Calculated properties

Ti5Ge3C (P63/mcm) | DFT-r2SCAN | cell volume per atom: 14.4 Å^3/atom
ordered La2PtPdAs1.5P0.5 (#5) | DFT-PBEsol | theoretical energy gap: 0.00 eV
YPdAl5 (#123), +1% uniaxial strain along [100] | r²SCAN+D3(BJ)-ATM | electronic DOS in a window of about ±0.2 eV centered on the Fermi energy: 0.285 states/eV per atom | strain energy Es: 1.086 meV per atom | stress along the uniaxial loading direction (positive for tension): 1.920 GPa
Ir3NiCu2 (#99) | DFT-PBEsol | heat of formation: 0.08 eV/atom
Pb2HfNbO6 (#107) | SevenNet-0 (machine-learned potential) | cell volume per atom: 14.2 Å^3/atom
Hf2Ni6B (#225) | TPSS | electronic DOS in a window of about ±0.2 eV centered on the Fermi energy: 0.708 states/eV per atom
V11Co (Immm), +1.2% uniaxial strain along [001] | MEAM (force field) | strain energy Es: 0.823 meV per atom | stress along the uniaxial loading direction (positive for tension): 1.621 GPa
Sc2YS (#166) | SevenNet-l3i5 (machine-learned potential) | heat of formation: -0.86 eV/atom
silicon-III | PET-MAD-S 1.6 (machine-learned potential) (remark: without LO-TO splitting) | highest-frequency Γ mode without LO–TO splitting: 454 cm-1 [observed: Si (diamond cubic, Fd-3m): highest zone-centre phonon = 520.4 cm⁻¹ (Raman spectroscopy)]
LaNd2SnO (#123), +2% biaxial strain in the (001) plane | DFT-r2SCAN | avg. in-plane stress (+ = tension): 2.043 GPa
C3H9IGe (#11) | rVV10 | ⟨dNN⟩ (Ge site, 3-fold coordination): 1.967 angstrom
C4H4N8 (P21/c), at 0.5 GPa | r²SCAN+D3(BJ) | cell volume per atom: 9.8 Å^3/atom [observed: C4H4N8 (P21/c) at ambient pressure: volume = 10.39 Å³/atom (93 K, diffraction)]
Pb2TiTaO6 (#123) | MACE-MPA-0 (machine-learned potential) | Hill-averaged shear modulus GH: 70.27 GPa | Hill-averaged Young's modulus: 183.6 GPa | elastic stiffness c11: 278.3 GPa | elastic stiffness c12: 112.8 GPa | elastic stiffness c13: 104.7 GPa | elastic stiffness c33: 228.7 GPa
MgAgAlSe3 (#8), -3% uniaxial strain along [010], other dimensions held | DFT-r2SCAN | conduction-band effective mass: 0.19 m_0
Cs2PbCl4 (#12) | WC (remark: without LO-TO splitting) | highest-frequency Γ mode without LO–TO splitting: 202 cm-1
ordered NiSi0.5Ge0.5 (#225), at 12 GPa | optB88-vdW | cell volume per atom: 11.7 Å^3/atom
Sr2Os4GeP3 (#38), at 12 GPa | DFT-r2SCAN | longest Os–X distance (X = first-shell neighbor): 2.443 angstrom | volumetric strain: -10.44 %
PbMgSnS3 (P3m1) | DFT-PBEsol | heat of formation: -0.78 eV/atom
Ti2RhAl5 (#12) | PET-OMat-S (machine-learned potential) | heat of formation: -0.41 eV/atom
Co2PtPd (P4/mmm), +1% uniaxial strain along [001], other dimensions held | DFT-HSE06 | net magnetic moment μ: 1.23 Bohr magnetons per atom
LaPd5 (F-43m), on the lattice of LaCu5 | SevenNet-0 (machine-learned potential) | aggregate compressional wave velocity VP: 5.373 km s⁻¹ | S-wave velocity of the polycrystalline material: 2.268 km s⁻¹ | Debye temperature derived from elastic moduli: 305.7 K
MnAu8Cu2 (C2/m), +1.5% biaxial strain in the (100) plane | DFT-PBEsol | cell volume per atom: 15.9 Å^3/atom
Sr4Cu4AsPBi2 (P-6m2) | PET-MAD-S 1.6 (machine-learned potential) | cell volume per atom: 24.6 Å^3/atom
FeCo5Ga4 (#123), -0.8% biaxial strain in the (100) plane | SevenNet-0 (machine-learned potential) | strain energy Es: 0.554 meV per atom | avg. in-plane stress (+ = tension): -0.925 GPa